First-principles data

## cubic ScZr6N8 (Fm-3m), neutral nitrogen interstitial, 30-site supercell
r2SCAN+D3(BJ)-ATM results
D(E) averaged from about 0.4 eV below to about 0.4 eV above E_F: 0.179 states/eV per atom

## monoclinic Nb2Pt3 (C2/m), iron incorporated on the platinum sublattice (next to 8 Nb and 4 Pt), 1 in every 21 substituted
r2SCAN+rVV10 results
remark: doubtful: it includes the strain energy of another functional's geometry
ΔE_sub: 2.26 eV

## trigonal Sc2Hf3N4 (P-3m1)
GGA-PBEsol results
remark: without LO-TO splitting
highest-frequency Γ mode without LO–TO splitting: 581 cm-1

## PtNb2S6, neutral vacant sulfur site (site 1 of 3) in a sheet, 27-site supercell
HSE results
D(E) averaged from about 0.4 eV below to about 0.4 eV above E_F: 0.168 states/eV per atom

## monoclinic Pd6SnTe2 (Cm), titanium incorporated on the tin sublattice, 1 in every 4 substituted
PET-OMat-S (machine-learned potential) results
ΔE_sub: -0.36 eV

## monoclinic In5Al3As2Sb6 (Pm), tellurium incorporated on the arsenic sublattice (next to 3 Al and 1 In), 1 in every 4 substituted
LDA results
remark: doubtful
ΔE_sub: 0.33 eV

## orthorhombic perovskite barium metaplumbate
r²SCAN results
a: 6.046 Å
lattice constant b: 8.536 Å
unit cell dimension c: 6.118 Å
measured: a = 6.02, b = 6.063, c = 8.501 Å (orthorhombic distorted perovskite, ceramic, 300 K, Ibmm setting, X-ray powder diffraction, on the paper's own axes)

## triclinic AlSeO4F (P-1), neutral fluorine interstitial, 28-atom supercell, elemental reference states
HSE results
ΔE_f: 1.43 eV

## orthorhombic La3Ni2Ge2 (Immm), (100) slab, 10.6-Å-thick slab
LDA results
work function: 3.30 eV

## ZrAg4, film with its surfaces parallel to the (001) planes, ≈14-Å-thick layer, film plane {110} in the underlying cubic frame
HSE results
work function: 3.38 eV

## KLiSO4 (P63), neutral Li vacancy, 42-atom cell
SCAN+rVV10 results
theoretical widest DOS gap near the Fermi level E_F: 5.939 eV
theoretical gap between the highest occupied and lowest unoccupied levels: 0.000 eV

## orthorhombic Ca2LaIr (Pnma)
SCAN+rVV10 results
D(E) averaged from about 0.4 eV below to about 0.4 eV above E_F: 0.767 states/eV per atom

## orthorhombic V5Ga2Si (Fmmm), neutral vacant silicon site, 32-site supercell
LDA results
D(E) averaged from about 0.4 eV below to about 0.4 eV above E_F: 0.749 states/eV per atom

## orthorhombic InSnI3 (Cmcm), sulfur incorporated on the iodine sublattice (site 2 of 2), 1 in every 18 substituted
DD-r2SCANH results
theoretical widest DOS gap near the Fermi level E_F: 1.347 eV
theoretical gap between the highest occupied and lowest unoccupied levels: 1.347 eV
total magnetization of the cell: 1 μ_B
largest atomic spin magnetic moment: 0.320 μ_B

## orthorhombic CdHg3S2Te2 (Amm2)
PET-MAD-S 1.6 (machine-learned potential) results
bulk modulus B: 46 GPa

## Nb2WB6 (R-3m)
TPSS results
remark: doubtful: it includes the strain energy of another functional's geometry
E_form: -0.53 eV atom⁻¹